Computed values

r2SCAN+D4 run on chalcopyrite CdSiAs2 finished: static relative permittivity = 13.7
r2SCAN+rVV10 run on rock-salt AgCl (space group Fm-3m) finished: static relative permittivity = 10.0 [measured: static permittivity 11.15 (298 K)]
LDA run on ceria (CeO2) finished: static relative permittivity = 26.8 [measured: static permittivity 26 (cubic)]
RPBE run on Li2SO4·H2O (space group P21) finished: static relative permittivity = 5.6 [measured: static permittivity 10.3 (298 K, component eps22)]
PBE+D3 run on NbSbO4 (space group Pna21) finished: static relative permittivity = 66.1
PBEsol+U run on TbMnO3 (space group Pnma) (remark: on the crystal relaxed again in that, with a U of 3.9 eV on Mn) finished: static relative permittivity = 18.5 [measured: static permittivity 18.33 (single crystal, along b, 5 K, infrared reflectivity)]
BLYP run on alpha-Al2O3 (space group R-3c) finished: static relative permittivity = 11.5 [measured: static permittivity 9.7 (96% alumina ceramic)]
r2SCAN0 run on Na2SO4-V finished: static relative permittivity = 5.2 [measured: static permittivity 7.9 (298 K)]
r2SCAN+D4 run on YInO3 (space group P63cm) finished: static relative permittivity = 12.5 [measured: static permittivity 10 (295 K, impedance spectroscopy)]
HSE06+D3 run on cubic GaSb finished: static relative permittivity = 14.2 [measured: static permittivity 15.69 (300 K, reflectance and oscillator fit)]
r2SCAN+D3, with HSE06's ε∞ run on LiMnPO4 (space group Pnma) (remark: D3 may have made this false) finished: static relative permittivity = 8.9
HSE06+D3 run on cubic LiI finished: static relative permittivity = 12.5 [measured: static permittivity 16.85]